Computed values

DFT-PBEsol run on CuAl2O4 in Fd-3m finished: unit-cell edge length a = 8.079 Å [experiment: a = 8.09 Å (H1_1 (spinel type), diffraction)]
HSE06+D3 run on Li2Pt3B in P4332 finished: unit-cell edge length a = 6.673 Å [experiment: a = 6.755 Å]
PBE+U run on SrMn2As2 in No. 164 finished: unit-cell edge length a = 4.400 Å, unit cell dimension c = 7.372 Å [experiment: a = 4.29, c = 7.24 Å (trigonal, corrugated honeycomb Mn layers, single crystal, 5 K, single-crystal neutron diffraction)]
MS2 run on hcp Mg in P63/mmc finished: unit-cell edge length a = 3.153 Å, unit cell dimension c = 5.228 Å [experiment: a = 3.2, c = 5.2 Å]